MGGAC run on Rb2MoO2S2(001) surface [C2/c], film thickness 12.7 Å finished: electron affinity χ = 3.26 eV
HSE06 run on Cs2CdAsH [P21/m], (100) surface, 21.7 Å film finished: valence band maximum below the vacuum level = 2.47 eV
r2SCAN+D3(BJ) run on delafossite YCuO2 [R-3m], Y-site Ti (Ti(Y)), on 1 of 7 sublattice sites (remark: doubtful: the run may have ended in a false, metastable or unconverged electronic or spin state) finished: largest local spin magnetic moment μ_spin = 0.725 Bohr magnetons
r2SCAN+rVV10 run on Nb3Te2 (niobium telluride) [I4/mmm], neutral vacancy on the Nb sublattice (V(Nb)) (9-fold site), 25-atom cell, Te-rich growth conditions (remark: doubtful: it includes the strain energy of another functional's geometry) finished: E_form = 1.36 eV
optB88-vdW run on Ga7BAs4Sb4 [P1], neutral vacancy on the Ga sublattice (V(Ga)) (site 1 of 7), 32-atom host supercell, chemical potentials taken from the elemental phases (remark: doubtful: it includes the strain energy of another functional's geometry) finished: E_form = 0.90 eV
rev-vdW-DF2 run on PbFI [P4/nmm], sheet, 2 layers finished: calculated E_g^dir = 2.029 eV
r²SCAN run on FrRbO4 (francium rubidium oxide) [C2/m] finished: D(E) averaged from about 0.4 eV below to about 0.4 eV above E_F = 1.384 states/eV per atom
HSE06+D3(BJ) run on TiMo3Se7Te [P1], Se-site Cl (Cl(Se)) (site 3 of 7), on 1 of 14 sublattice sites finished: D(E) averaged from about 0.4 eV below to about 0.4 eV above E_F = 0.144 states/eV per atom
PBEsol run on YAsS [Pnma] finished: unit-cell parameter a = 16.78 Å, b-axis length = 3.777 Å, lattice parameter c = 3.806 Å, theoretical density = 5.395 g/cm³, mean NN distance = 2.682 Å, separation of the closest pair of atoms = 2.521 Å; vs measured: a = 16.889, b = 3.806, c = 3.841 Å (high-resolution synchrotron powder X-ray diffraction, on the paper's own axes)
HSE06 run on Sc4Ni8Pt8ZnAu3 [Fmm2] finished: D(E) averaged from about 0.4 eV below to about 0.4 eV above E_F = 0.425 states/eV per atom
LDA run on Ti2GaC MAX phase, Ga-site Pt (Pt(Ga)), on 1 of 8 sublattice sites finished: D(E) averaged from about 0.4 eV below to about 0.4 eV above E_F = 0.504 states/eV per atom
r²SCAN run on Sb4Se3Te3, Sb-site Sn (Sn(Sb)) (site 1 of 4) in a sheet, 12.5% Sn doping (remark: doubtful: the moment doesn't fit the electron count, so bands are partly filled on this k-mesh) finished: cell spin magnetic moment = 0.778 Bohr magnetons, largest local spin magnetic moment μ_spin = 0.129 Bohr magnetons